DFT results

* InGa3Se4, Ge substituting for Ga (site 3 of 3) in a sheet, 1 in 12: PBEsol+D3(BJ) calculated largest gap near E_F 1.263 eV, calculated HOMO-LUMO gap 0.000 eV
* Y2O2BrI (P4mm): r2SCAN+D3(BJ)-ATM heat of formation -3.26 eV/atom
* NbW₈ (I4/mmm), (100)-oriented surface, 19.0 Å thick: r2SCAN work function φ 4.36 eV
* Mg₂CrFeAl₂O₈ (Imm2): r2SCAN (remark: not the ground state) heat of formation -2.66 eV/atom
* CaNb₃O₈ (P1), Ti replacing Nb (TiNb) (site 3 of 3), on 1 of 9 sublattice sites: PET-OMat-S (machine-learned potential) substitutional energy -1.97 eV
* tantalum monoboride (Cmcm), Zr replacing Ta (ZrTa), on 1 of 14 sublattice sites: r2SCAN+D3(BJ) substitutional energy 0.28 eV
* PbHfO3 (Ima2): mBEEF calculated largest gap near E_F 2.290 eV, calculated HOMO-LUMO gap 2.290 eV; vs observed: PbHfO3 (perovskite, Pbam): band gap 3.4 eV (optical measurement)
* SrMnGe (P4/nmm), (100)-oriented surface, 4.0 Å thick: HSE12 net magnetic moment μ 1.46 Bohr magnetons per atom
* BaGaAl (P4/nmm): SCAN+rVV10 (remark: doubtful: it includes the strain energy of another functional's geometry) heat of formation -0.46 eV/atom
* CsRb₃Li₂Sb₂ (Pm): PBEsol strong optical absorption onset E_onset at 10 μm⁻¹ 1.755 eV, reflectance R at λ = 589 nm 40.43 %, real refractive index (589 nm) 3.748, extinction coefficient k at 589 nm 1.620, real refractive index (193 nm) 0.958, extinction coefficient k at 193 nm 0.968
* K2PtAs2 (Cmcm): HISS calculated band-gap energy 1.34 eV
* Y₅P₄S (I4/m): r2SCAN heat of formation -2.04 eV/atom